When LuCu2Si2 (I4/mmm) is calculated with r²SCAN+rVV10, the mass density is 7.99 g/cm3, the E_hull (compound itself excluded from the hull) is -78 meV per atom, the E_coh is 5.09 eV/atom and the DOS(EF) is 0.19 per eV per atom.
In experiments on Na2BeF4 (P21/c), the density is 2.477 g/cm³ (γ', monoclinic, 293 K, pycnometry). When sodium fluoroberyllate (P21/c) is calculated with DFT (r2SCAN), the mass density is 2.57 g/cm3, the E_hull (compound itself excluded from the hull) is -28 meV per atom and the E_coh is 4.60 eV/atom.
We ran DFT (r2SCAN) on CsW4S8 (P-1) and found that its ΔHf is -0.93 eV/atom.
We ran hybrid DFT (HSE06) on KAuBr2 (I-42m) and found that its calculated lowest direct bandgap is 3.64 eV and its calculated fundamental gap including spin–orbit effects is 2.90 eV.
When Mg(CN)2 (P-43m) is calculated with DFT (r2SCAN), the ΔHf is -0.14 eV/atom.
When CaLu2Se4 (P2/m) is calculated with r²SCAN with spin-orbit coupling, the energy separation between the valence-band maximum and the split-off band in r2SCAN is 0.428 eV, the VBM spin splitting (r2SCAN) is 0.000 meV, the r2SCAN Rashba coefficient αR at the valence band maximum is 0.00 eV Å, the CB-edge spin splitting Δc from r2SCAN is 0.000 meV and the CBM Rashba splitting parameter calculated with r²SCAN is 0.00 eV Å.
We ran a Pourbaix diagram (r²SCAN, with tabulated energies of ions and oxides) on CaPtGe (Pnma) (pH: 7) and found that its ΔG_pbx (pH 7, 1.23 V) is 3.72 eV/atom, its dissolved plus gaseous atom fraction on an O- and H-free basis (pH = 7, E = 1.23 V) is 67 % and its Pilling–Bedworth ratio for the O-containing solids formed at pH 7 and 1.23 V is 0.5.
We ran rev-vdW-DF2 on CsNa2BAs2 (I4/mmm) and found that its volume is 29.4 Å3/atom.
When Ac4Bi3Po (Pm-3m) is calculated with anisotropic Eliashberg theory in PBEsol, the Tc (aniso. Eliashberg) is 0.0 K.
When Rh3ZnGa2 (P-3m1) is calculated with DFT (r2SCAN), the magnetic moment is 0.00 μB per atom.
When 1T-Nb2CS2 is calculated with r²SCAN+D3, the ΔHf is -1.04 eV/atom.
When Li2BeSiS4 (Pmn21) is calculated with DFT (r2SCAN), the ΔHf is -1.20 eV/atom.
We ran r²SCAN+rVV10 on Tl5Se2Cl (P4/ncc) and found that its maximum eigenvalue of the hole effective-mass tensor is 0.37 mₑ, its vertical energy spacing from the valence band edge to the next band below is 0.54 eV, its minimum interband spacing to the next-higher band over near-edge electron states is 0.12 eV, its minimum splitting between the top two valence bands near the VBM is 0.45 eV, its energy separation between the CBM and the opposite-spin conduction band edge is 0.00 eV and its splitting between the spin-up and spin-down valence band maxima is 0.00 eV.
We ran DFT (r2SCAN) on neptunium hexaboride (Pm-3m) and found that its magnetic moment is 0.00 μB per atom.
We ran TASK on AsTeI (Pnma) and found that its calculated smallest vertical gap minus fundamental gap at the TASK level is 0.14 eV.
When Ta(TeO3)2Cl (R-3m) is calculated with DFT (r2SCAN), the ε_elec from r2SCAN is 4.49.